Calculated properties

compound  symmetry  system  theory  remark  volume [Å^3/atom]  measured
Sc₂Ni₂Al  No. 127  -  PBE  -  16.2  -
HfTi₆C₇  No. 166  under 4 GPa pressure  GFN1-xTB (tight binding)  -  9.9  -
B₃Sb₂As  No. 44  -  MACE-MPA-0 (machine-learned potential)  -  16.8  -
Ac₂ZnSn  No. 225  -  PBEsol  -  30.8  -
NaLiMn₄S₈  No. 216  ε_biax = +0.5% in the (110) plane  PBEsol  -  17.4  -
CaTi₂GeO₆  No. 225  -  CHGNet 0.3.0 (machine-learned potential)  -  11.6  -
6H-SiC  P63mc  -  PW91  -  10.6  volume = 10.36 Å³/atom (6-layer polytype, diffraction)
GeSiCSn  No. 25  -  SevenNet-0 (machine-learned potential)  doubtful: it relaxed to a cell whose proportions differ from the given one's by over 8%  17.9  -
rhombohedral graphite (C)  R-3m  +1% biaxial strain in the (0001) plane  GFN1-xTB (tight binding)  -  8.7  unstrained C (R-3m): volume = 8.74 Å³/atom (diffraction)
Co₂Ag  No. 139  ε_biax = -1.2% in the (001) plane  PBEsol  -  12.5  -
PdCoOS  No. 160  ε_biax = +2% in the (112̄0) plane  PBEsol  -  12.8  -
In₅GaAs₆  No. 8  ε_biax = +3.6% in the (001) plane  PBE  -  30.2  -
Mn₂TlIn₃O₈  No. 160  -  PBE+U  -  14.0  -
AlVC2  P3m1  -  PBEsol  -  10.5  -
Zr₇C₃N₄  No. 12  ε_biax = +0.8% in the (001) plane  PBE  -  12.7  -
FeAs₄  No. 15  ε_biax = +3% in the (100) plane  SevenNet-l3i5 (machine-learned potential)  -  19.2  -
MoCrSb₄  No. 10  -  PBEsol  -  22.5  -
TaVCN  No. 123  -  PBE  -  10.1  -
Mn₃AlC  No. 221  -  WC  -  10.7  -
LaPd₅  No. 191  -  LDA  -  17.5  volume = 17.97 Å³/atom (diffraction)
CoZnAsBr  No. 160  ε_biax = -1.2% in the (0001) plane  PBEsol  -  19.2  -
LaYO₃  No. 156  -  PBEsol  -  14.6  -
InGaP₂  No. 156  -  GFN1-xTB (tight binding)  -  24.1  -
K₅CuSb₂  No. 166  ε_biax = -1.2% in the (0001) plane  PET-OMat-S (machine-learned potential)  -  36.0  -